Simulation summary

At the SevenNet-0 (machine-learned potential) level, rhombohedral BaLiZnAl (space group R3m) shows a G_Hill of 15.13 GPa, a VRH Young's modulus of 39.50 GPa, an elastic constant C11 of 63.85 GPa, an elastic constant C12 of 22.46 GPa, an elastic constant C13 of 21.41 GPa and an elastic constant C33 of 48.80 GPa.
At the GGA-PBEsol level, tetragonal Ti2NbSn (space group P42/mmc) shows a ΔHf of -0.3 eV per atom.
According to PET-MAD-S 1.6 (machine-learned potential), cubic Ba4Pt (space group Pm-3m) (+0.75% biaxial strain in the (001) plane) has a volume of 51 A^3/atom.
According to GGA-PBEsol, WNiCoCu (space group F-43m) has a volume of 12 A^3/atom.
According to r2SCAN meta-GGA, cubic UV2 (space group Fd-3m) (remark: without LO-TO splitting) has an ω_max(Γ) of 331 cm^-1.
According to WC, Ti7Ni (space group I4/mmm) has a 589 nm reflectivity of 57.33 %, a n(589 nm) of 2.766, a k at 589 nm of 3.427, a n(193 nm) of 1.185 and a k at 193 nm of 1.997.
According to HSE06 hybrid DFT, RuFeP4 (space group P2/m) (+2% biaxial strain in the (001) plane, other dimensions held) has an avg. NN distance rNN of 2.269 Å, a shortest Fe–X distance (X in the first shell) of 2.271 Å and a distance from iron to the furthest atom in its first coordination sphere of 2.284 Å.
Experimentally, unstrained ZnTe (P63mc) has a volume of 27.59 Å³/atom (diffraction). According to Stillinger-Weber (force field), wurtzite ZnTe (-1.5% biaxial strain in the (11-20) plane) has a volume of 28 A^3/atom.
At the DFT-LDA level, cubic MnPt2Sn (space group Fm-3m) shows a magnetic moment per atom of 1.0 Bohr magnetons per atom.
According to GGA-PBEsol, tetragonal Y2Co5Sb2 (space group P4/mmm) has a volume of 17 A^3/atom.
According to r2SCAN meta-GGA, tetragonal ScTe4 (space group P4/mcc) has a ΔHf of -0.7 eV per atom.
According to r2SCAN meta-GGA, tetragonal VZrS4 (space group I-4) has a volume of 27 A^3/atom.
According to GGA-PBEsol, trigonal RbRaF6 (space group P3) (remark: doubtful: the cells may differ in a second way, such as a distortion that only some of them made, so their differences needn't come from the stated change) has an average DOS within approximately ±0.4 eV of the Fermi level of 0.396 states/eV per atom.
According to BEEF-vdW, Fe2Co3Ge (space group P-3m1) has a ΔHf of -0.1 eV per atom.
At the HSE06 hybrid DFT level, chalcopyrite MgGeAs2 (at 1 GPa) shows a computed smallest valence-to-conduction band gap at the same k-point of 1.645 eV and a harmonic mean of the directional hole effective masses of 0.209 m₀.
At the r2SCAN meta-GGA level, tetragonal PtCo2Ge2 (space group P4/mbm) shows a ΔHf of -0.1 eV per atom.
According to GGA-PBEsol, orthorhombic Rh5Cu3 (space group Cmmm) has an average DOS within approximately ±0.2 eV of the Fermi level of 1.343 states/eV per atom, a G_Hill of 93.07 GPa, a VRH Young's modulus of 247.0 GPa, a Poisson's ratio νH in the Hill approximation of 0.327, an isotropic aggregate VP of 5.639 km/s and a polycrystalline transverse sound velocity of 2.860 km/s.
According to MS-PBEl, tetragonal Ni12AlBi3 (space group P4/mmm) has a computed energy band gap of 0.0 eV.
According to GGA-PBEsol, monoclinic La3Pt3InGaSn (space group Pm) (-4.5% biaxial strain in the (100) plane) has an average DOS within approximately ±0.2 eV of the Fermi level of 0.543 states/eV per atom, an E_strained − E_unstrained of 51.55 meV per atom and an average in-plane stress (tensile positive) of -8.547 GPa.
At the AM05 level, Ag3NO4 (space group P-43m) shows an average DOS within approximately ±0.2 eV of the Fermi level of 0.105 states/eV per atom, a G_Hill of 7.39 GPa, a VRH Young's modulus of 21.60 GPa, an elastic constant C11 of 118.6 GPa, an elastic constant C12 of 79.91 GPa and an elastic constant C44 of 3.37 GPa.
At the MACE-MPA-0 (machine-learned potential) level, tetragonal AgCu2Al (space group P4/mmm) shows a compression modulus of 120 GPa.
According to HSE06 hybrid DFT, NaSrGeNbO6 (space group F-43m) has a ΔHf of -2.5 eV per atom.
At the rVV10 level, monoclinic LiVBr4 (space group P2/m) (spins parallel) shows a lattice parameter a of 6.076 Å, a lattice parameter b of 3.770 Å, a lattice parameter c of 6.553 Å, a D_calc of 4.177 g/cm3 and an avg. NN distance rNN of 2.583 Å.
At the GGA-PBEsol level, Ba5Sb2OSe (space group P4/mmm) (on the lattice of Ba5Bi2OSe) shows an optical absorption threshold at 10 per micron of 1.438 eV, a 589 nm reflectivity of 31.64 %, a n(589 nm) of 2.981, a k at 589 nm of 1.263, a n(193 nm) of 1.066 and a k at 193 nm of 1.567.
At the r2SCAN meta-GGA level, tetragonal CaPt2AlSn (space group P4/nmm) (-2% uniaxial strain along [110]) shows an average DOS within approximately ±0.2 eV of the Fermi level of 0.506 states/eV per atom, an E_strained − E_unstrained of 0.490 meV per atom and an axial stress under uniaxial loading (tensile positive) of -0.901 GPa.
At the GGA-PBEsol level, trigonal BaYCu2Si2 (space group P-3m1) shows an average DOS within approximately ±0.2 eV of the Fermi level of 0.444 states/eV per atom.
According to GGA-PBEsol, triclinic CaMg2CdTe3Se (space group P1) has a volume of 27 A^3/atom.
At the GGA-PBEsol level, monoclinic VAu4 (space group C2/m) (-1.6% biaxial strain in the (001) plane) shows a distance from vanadium to the furthest atom in its first coordination sphere of 2.916 Å and a (001) out-of-plane strain of 2.195 %.
At the rev-vdW-DF2 level, hexagonal BI3 (space group P63/m) (at 2 GPa) shows a CBM effective mass of 0.98 m₀.
At the r2SCAN meta-GGA level, monoclinic In2Ga2ZnCuO8 (space group Pm) (+2% uniaxial strain along [010], other dimensions held) shows a maximum local spin moment of 0.678 μ_B, an E_strained − E_unstrained of 3.080 meV per atom and an axial stress under uniaxial loading (tensile positive) of 4.558 GPa.
At the r2SCAN meta-GGA level, tetragonal TaW4Cr4 (space group I4/mmm) (-2% biaxial strain in the (001) plane) shows a lattice parameter a of 8.968 Å, a lattice parameter c of 3.103 Å, a D_calc of 14.96 g/cm3, an avg. NN distance rNN of 2.581 Å, a shortest Ta–X distance (X in the first shell) of 2.657 Å and a distance from tantalum to the furthest atom in its first coordination sphere of 3.103 Å.
According to HSE12s, MgNi2 (space group Pnma) has a computed energy band gap of 0.0 eV.